Simulation summary

TaVSi6C8 (Pm), -1.5% uniaxial strain parallel to [100] by MACE-MPA-0 (machine-learned potential) => atomic volume 11.0 Å³/atom
Ti3WC2N2 (R-3m) by PET-OMAD-S (machine-learned potential) => atomic volume 9.7 Å³/atom
8H-ZnS, P63mc symmetry prior to optimization by PBEsol => atomic volume 19.2 Å³/atom [experimental value: volume = 19.71 Å³/atom (8-layer polytype, diffraction)]
Lu2Sc3GaN6 (Pm) by HSE06 => atomic volume 11.8 Å³/atom